NiAs-type BaO [P63/mmc] / r²SCAN / atomic volume 20.5 Å^3/atom
CoPtGeSi [Pmc21] / GGA-PBEsol / atomic volume 13.8 Å^3/atom
LaNi2B2C [I4/mmm] / HSE / atomic volume 11.5 Å^3/atom
TaNb [Fd-3m] / LDA / atomic volume 17.4 Å^3/atom
CaAuCu4 [F-43m] / vdW-DF3-opt2 / atomic volume 14.7 Å^3/atom
Mg2Pd3Sn [P-3m1] / r²SCAN / atomic volume 16.4 Å^3/atom
Fe3Al2Si [P-3m1] / r²SCAN / atomic volume 11.0 Å^3/atom
A15 V3Rh / LDA / atomic volume 12.8 Å^3/atom; vs experimental value: volume = 13.54 Å³/atom (diffraction)
Ta2PdSi2 [Immm] / GGA-PBEsol / atomic volume 14.9 Å^3/atom
In2BN2P [Imm2] / PET-OMat-S (machine-learned potential) / atomic volume 14.5 Å^3/atom
Mo2Cr3Fe [R-3m] / OFR2 / atomic volume 12.4 Å^3/atom
Sc4PAsBi2 [P2/m] / HSE / atomic volume 22.9 Å^3/atom
wurtzite AlSb, (0001) plane strained biaxially by -2.25% / PET-MAD-S 1.6 (machine-learned potential) / atomic volume 28.6 Å^3/atom; vs experimental value: unstrained AlSb (F-43m): volume = 28.86 Å³/atom (diffraction)
AlB2-type WB2 [P6/mmm] / LDA / atomic volume 8.5 Å^3/atom; vs experimental value: volume = 8.03 Å³/atom (diffraction)
NiPtB2 [I-4m2], external pressure of 4.5 GPa / vdW-DF-cx / atomic volume 12.2 Å^3/atom
Tl2CdZnF6 [P4/mmm], at 4 GPa / r²SCAN / atomic volume 14.9 Å^3/atom
Ta2Mo [P4/mmm] / GGA-PBEsol / atomic volume 16.8 Å^3/atom
A15 Nb3Au / vdW-DF3-opt2 / atomic volume 17.6 Å^3/atom; vs experimental value: volume = 17.56 Å³/atom (diffraction)
Sn6STe5 [P-3m1], (10-10) plane strained biaxially by -4.5% / r²SCAN / atomic volume 29.4 Å^3/atom
CdZn3S3Te [P3m1], at 2 GPa / GGA-PBEsol / atomic volume 22.0 Å^3/atom
Y2Sc [Cmcm] / HISS / atomic volume 31.4 Å^3/atom
Ge2Sn [I41/amd] / r²SCAN / atomic volume 26.8 Å^3/atom
Ga4AlAs4N [P1] / LDA / atomic volume 19.3 Å^3/atom
NbHfTaC3 [Imm2] / MS-B86bl / atomic volume 11.5 Å^3/atom
TiGe [Cmcm] / LDA / atomic volume 15.1 Å^3/atom
Hf2Si [I4/mcm] / GGA-PBEsol / atomic volume 18.2 Å^3/atom
AlBP2 [R3m], external pressure of 2 GPa / PET-OMat-S+D3(BJ) (machine-learned potential) / atomic volume 15.4 Å^3/atom
trigonal BaSi2 [P-3m1] / HSE / atomic volume 25.4 Å^3/atom; vs experimental value: volume = 25.20 Å³/atom (diffraction)
ZnRuGa [Pmmm] / r²SCAN / atomic volume 16.6 Å^3/atom
Al3BP3As [Pmm2], -0.5% biaxial strain in the (001) plane / GFN1-xTB (tight binding) / atomic volume 18.8 Å^3/atom
Rb2MgZn2Se4 [C2/m] / LDA / atomic volume 24.7 Å^3/atom
Li4Ba2Ca2SbAs3 [Cm] / GGA-PBEsol (remark: doubtful: it relaxed to a cell whose proportions differ from the given one's by over 8%) / atomic volume 23.9 Å^3/atom